Computed values

With r²SCAN, we obtain for BaF2O3W (P2_1/c) a cell volume per atom of 16.5 Å³ per atom.

Calculations on the barium oxide Ba15O14 (P-3m1) with optB86b-vdW yield a cell volume per atom of 22.1 Å³ per atom.

With r²SCAN, we obtain for B3BiC3Lu2Pt (R3) a cell volume per atom of 15.1 Å³ per atom.

Calculations on wurtzite lanthanum mononitride with r²SCAN yield a cell volume per atom of 21.9 Å³ per atom. Measurements on LaN (Fm-3m) find a volume of 18.62 Å³/atom (diffraction).